Heusler ZrAu2In [Fm-3m], neutral Au antisite on the Zr site (Au_Zr), 32-atom simulation cell
functional: r²SCAN
density of states N(E) averaged over approximately EF ± 0.4 eV: 0.357 states/eV per atom

hexagonal TiNbMo2N4 [P-6m2]
functional: GGA-PBEsol
density of states N(E) averaged over approximately EF ± 0.4 eV: 0.391 states/eV per atom

cubic Ag3NbS4 [P-43m], Cd-for-Ag substitution (Cd_Ag), 1-in-12 replacement
functional: PET-OMat-S (machine-learned potential)
substitution energy: -0.10 eV

NaTmS2O8 [P21/m], (010) surface, 6.9 Å film
functional: HSE
magnetic moment: 0.17 μB/atom

A15 Mo3Ge [Pm-3n], neutral Ge vacancy (V_Ge), 32-atom simulation cell
functional: GGA-PBEsol
mean outward displacement of first-shell atoms from the defect site: -0.051 angstrom
max. displacement of host atoms: 0.052 angstrom

trigonal GaBN2 [P3m1]
functional: GGA-PBEsol
⟨ε∞⟩: 5.460
orientationally averaged refractive index in the long-wavelength limit: 2.337
refractive index difference ne − no: 0.085

wolframite-type NiMoO4
functional: HSE
remark: not the ground state
calculated largest energy gap near the Fermi level: 3.101 eV
calculated HOMO-LUMO gap: 3.101 eV
largest atomic spin magnetic moment: 1.731 Bohr magnetons
experimental value: band gap 1.7 eV (polycrystal, 295 K, optical reflectance edge); NiMoO4 (C2/m): ordered moment 1.45 μB (for Ni, 1.5 K, neutron powder diffraction)

tetragonal U2W [I4/mmm], neutral U antisite on the W site (U_W), 27-atom simulation cell
functional: HSE
density of states N(E) averaged over approximately EF ± 0.4 eV: 1.343 states/eV per atom

tetragonal VRu4Ge3 [I4/mmm], (100) facet, 8.4 Å thick film
functional: GGA-PBEsol
vacuum work function: 4.70 eV

tetragonal Mg4ZnSn3 [P4/mmm], (110) facet, 11.3 Å thick film
functional: HISS
density of states N(E) averaged over approximately EF ± 0.2 eV: 0.351 states/eV per atom

tetragonal Ni2AgSi [P4/mmm], (110) facet, 5.8 Å thick film
functional: HSE
calculated band gap: 0.00 eV

monoclinic CoCu7 [P21/m], (010) facet, 5.0 Å thick film
functional: HSEsol
density of states N(E) averaged over approximately EF ± 0.2 eV: 0.328 states/eV per atom

monoclinic Co3Pd2Ni5 [Cm], neutral Ni vacancy (V_Ni) (next to 4 Co and 8 Ni), 30-atom simulation cell
functional: HSE
remark: doubtful: the cells may be in different spin or electronic states, so their differences needn't come from the stated change
density of states N(E) averaged over approximately EF ± 0.4 eV: 0.327 states/eV per atom
spin polarization around the Fermi energy: -28.98 %
net μ_spin per cell: 32.13 Bohr magnetons
largest atomic spin magnetic moment: 2.354 Bohr magnetons

cubic Ta3Fe [Pm-3n]
functional: GGA-PBEsol
volume per atom: 15.8 Å³ per atom

tetragonal Rh4Cu5 [I4/mmm], neutral Cu antisite on the Rh site (Cu_Rh), 27-site supercell, μ_Rh at the Rh-rich limit
functional: r²SCAN
defect formation energy: -0.16 eV

alpha2-Ti3Al, Nb-for-Al substitution (Nb_Al), 1-in-6 replacement
functional: r²SCAN
substitution energy: 1.96 eV

triclinic Pb7SnS6Se2 [P-1], Ge-for-Pb substitution (Ge_Pb) (next to 5 S and 1 Se), 1-in-14 replacement
functional: r²SCAN
substitution energy: 1.07 eV

tetragonal NaGaO2 [I-42d], (110) facet, 5.5 Å thick film
functional: HSE
calculated band gap: 3.94 eV

tetragonal Cs2AgCl7 [I4/mmm], (010) facet, 15.1 Å thick film
functional: r²SCAN+D4
EA: 6.19 eV

monoclinic ordered MgGa1.5Al0.5O4 [C2/m], neutral Ga vacancy (V_Ga) (6-fold site), 28-atom simulation cell
functional: optB86b-vdW
net μ_spin per cell: 3.001 Bohr magnetons
largest atomic spin magnetic moment: 0.481 Bohr magnetons

monoclinic CdPbAsP [Cc], (010) facet, 4.3 Å thick film
functional: r²SCAN
nearest-neighbor distance averaged over all atoms: 2.549 angstrom
vertical distance between the film's topmost and bottommost nuclei: 2.811 angstrom
smallest interatomic separation: 2.515 angstrom

rhombohedral Ti5VAlC3 [R3m], neutral Ti antisite on the vanadium site (Ti_V), 40-atom simulation cell
functional: r²SCAN
remark: doubtful
density of states N(E) averaged over approximately EF ± 0.4 eV: 0.480 states/eV per atom
spin polarization around the Fermi energy: 10.54 %
net μ_spin per cell: 3.258 Bohr magnetons
largest atomic spin magnetic moment: 1.734 Bohr magnetons

orthorhombic Mo2RhCo [Pmmm]
functional: HSE
volume per atom: 13.4 Å³ per atom

tetragonal Y4ScSb5 [I4/m], (100) facet, 9.6 Å thick film
functional: HSE
remark: doubtful: it includes the strain energy of another functional's geometry
specific surface energy: 0.80 J m⁻²